DFT results

Ti4GeSi (P-6m2, hexagonal); AM05 (remark: doubtful: it includes the strain energy of another functional's geometry); formation energy from the elements: -0.67 eV atom⁻¹
GaAlNSb (P3m1, trigonal); vdW-DF-cx; formation energy from the elements: -0.20 eV atom⁻¹
BiTiO3 (P4mm, tetragonal); rev-vdW-DF2; formation energy from the elements: -2.22 eV atom⁻¹
CdHgZn2S4 (P3m1), P3m1 order with 10% unlike pairs; SevenNet-l3i5 (machine-learned potential); formation energy from the elements: -0.57 eV atom⁻¹
Sc2GaAlO6 (R3, rhombohedral); DFT-LDA; formation energy from the elements: -3.35 eV atom⁻¹
Pb4AsTe2Br (P-1, triclinic), P-1-type ordering; DFT (PBE); formation energy from the elements: -0.42 eV atom⁻¹
Cd3HgSe2Te2 (Pmm2, orthorhombic); MACE-MPA-0 (machine-learned potential); formation energy from the elements: -0.46 eV atom⁻¹
Ga4Sn3Pb (I-42m); PBE+D3 (remark: doubtful: it includes the strain energy of another functional's geometry); formation energy from the elements: 0.08 eV atom⁻¹
V3PdCu3In (P4mm, tetragonal); DFT (PBEsol); formation energy from the elements: 0.03 eV atom⁻¹
RuIrGeSi (P4mm, tetragonal); r2SCAN meta-GGA; formation energy from the elements: -0.27 eV atom⁻¹
HfTi5N6 (P-31m, trigonal); r²SCAN+SOC (remark: doubtful: it includes the strain energy of another functional's geometry); formation energy from the elements: -1.67 eV atom⁻¹
PbCaSn2O6 (P4/mmm); SevenNet-0 (machine-learned potential); formation energy from the elements: -1.76 eV atom⁻¹
AlGa2SbAs2 (P3m1); PW91 (remark: doubtful: it includes the strain energy of another functional's geometry); formation energy from the elements: -0.30 eV atom⁻¹
rock-salt boron phosphide; MACE-MPA-0 (machine-learned potential); formation energy from the elements: 0.61 eV atom⁻¹; vs experimental value: BP (phase not stated): formation enthalpy = -27.6 kcal/mol (298 K, crystalline, fluorine bomb calorimetry)
Ge2BiSb3Te8 (R3m, rhombohedral); DFT-LDA (remark: doubtful: it includes the strain energy of another functional's geometry); formation energy from the elements: 0.01 eV atom⁻¹
CsTaS3 (P63mc, hexagonal); SevenNet-0 (machine-learned potential); formation energy from the elements: -1.15 eV atom⁻¹
MgZn2O3 (Cmc21, orthorhombic), ordered Cmc21 structure with 33% unlike-atom pairs; SevenNet-l3i5+D3(BJ) (machine-learned potential); formation energy from the elements: -1.87 eV atom⁻¹
fluorite titanium dioxide; DFT (PBE); formation energy from the elements: -2.75 eV atom⁻¹; vs experimental value: TiO2 (rutile, P42/mnm): formation enthalpy = -944.75 kJ/mol (298.15 K, oxygen combustion calorimetry)
Mg3Zn2Se5 (C2/m, monoclinic); MACE-MPA-0 (machine-learned potential); formation energy from the elements: -0.91 eV atom⁻¹
In6Te (R-3m, rhombohedral); MACE-MPA-0 (machine-learned potential); formation energy from the elements: 0.08 eV atom⁻¹
SnGe (P63/mmc, hexagonal); r²SCAN+D3(BJ) (remark: doubtful: it includes the strain energy of another functional's geometry); formation energy from the elements: 0.27 eV atom⁻¹
CuGaSe2 (P3m1); DFT-LDA (remark: doubtful: it includes the strain energy of another functional's geometry); formation energy from the elements: -0.29 eV atom⁻¹; vs experimental value: CuGaSe2 (I-42d): formation enthalpy = -316.6 kJ/mol
TaWSe2Te2 (P3m1, trigonal); DFT (PBE) (remark: doubtful: it includes the strain energy of another functional's geometry); formation energy from the elements: -0.41 eV atom⁻¹
Mo2S3Se (P2/m); DFT-LDA (remark: doubtful: it includes the strain energy of another functional's geometry); formation energy from the elements: -1.00 eV atom⁻¹
Ni4GeSi3 (Pm, monoclinic); DFT (PBE) (remark: doubtful: it includes the strain energy of another functional's geometry); formation energy from the elements: -0.40 eV atom⁻¹
Ti2CSi (Pmmn); LAK (remark: doubtful: it includes the strain energy of another functional's geometry); formation energy from the elements: -0.54 eV atom⁻¹
RuCo2Si6 (Immm); DFT-LDA (remark: doubtful: it includes the strain energy of another functional's geometry); formation energy from the elements: -0.50 eV atom⁻¹
Li2VF6 (P-3m1, trigonal); DFT (PBE) (remark: doubtful: it includes the strain energy of another functional's geometry); formation energy from the elements: -2.86 eV atom⁻¹
VNb3P4 (Pmm2, orthorhombic); DFT (PBEsol) (remark: doubtful: it includes the strain energy of another functional's geometry); formation energy from the elements: -1.02 eV atom⁻¹
A15 V3Si (Pm-3n); DFT (PBE); formation energy from the elements: -0.46 eV atom⁻¹; vs experimental value: formation enthalpy = -185.6 kJ/mol (powder, calorimetry)
BaCa4Si3 (P4/mmm, tetragonal); DFT-LDA (remark: doubtful: it includes the strain energy of another functional's geometry); formation energy from the elements: -0.43 eV atom⁻¹
51R-silicon carbide; MACE-MPA-0 (machine-learned potential); formation energy from the elements: -0.28 eV atom⁻¹; vs experimental value: SiC (cubic, beta, F-43m): formation enthalpy = -65.3 kJ/mol, or -0.338 eV/atom (298.15 K)